## spinel Ti2LiO4 in Fd-3m
DFT (r2SCAN) results
calculated density: 3.75 g/cm^3
ΔE vs. competing phases: -14 meV/atom
E_coh: 6.29 eV/atom
D(EF): 0.28 per eV per atom

## SnCu4Mn in F-43m
PBEsol+DMFT at 600 K with a fixed double counting results
magnetic-ion share of the DMFT DOS at the gap edge where that share is smaller (0 if gapless or if a wide band sets the gap): 0.0 %
mean long-time local moment on manganese in dynamical mean-field theory: 3.8 Bohr magnetons

## CrF2 in P-1
r2SCAN+U results
site magnetic moment (max.): 2.92 Bohr magnetons
saturation magnetization: 0.00 T
energy of the lowest non-ferromagnetic order relative to the ferromagnetic state: -132 meV per magnetic atom
observed: CrF2 (distorted rutile, P21/c): ordered moment 4 μB (for Cr)

## SnMgNa5Sb in P-6m2
r2SCAN+rVV10 results
enthalpy of formation: -0.41 eV/atom

## LuLiK2F6 in Fm-3m
r2SCAN+rVV10 results
magnetic moment: 0.00 μB/atom

## NbLa2KO6 in P2_1/c
DFT (r2SCAN) results
calculated density: 5.42 g/cm^3
ΔE vs. competing phases: 83 meV/atom
E_coh: 6.43 eV/atom

## Ga2O3 in P21/m
r2SCAN+U results
volume per atom: 11.1 Å3/atom
observed: Ga2O3 (C2/m): volume 10.44 Å³/atom (273 K, diffraction)

## ZnCdO2 in P3m1
hybrid DFT (HSE06) results
magnetic moment: 0.00 μB/atom

## EuOs2Ge2 in I4/mmm
DFT (r2SCAN) results
bulk modulus B: 125 GPa

## NaHgP in P63/mmc
hybrid DFT (HSE06) results
calculated density: 6.04 g/cm^3
ΔE vs. competing phases: 67 meV/atom

## cubic NiRbF3, start: HSE06
G0W0@HSE06 results
QP energy gap Eg from HSE06-based G0W0: 8.87 eV
smallest direct QP gap between same-spin bands from one-shot GW on HSE06: 8.89 eV
CBM spin splitting ΔE_CBM (G₀W₀/HSE06): 0.00 eV
VBM spin splitting (G0W0, HSE06 starting point): 0.00 eV

## CuBr in P6_3/mmc
r2SCAN+D4 results
enthalpy of formation: -0.26 eV/atom
observed: CuBr (sphalerite, F-43m): formation enthalpy -104.6 kJ/mol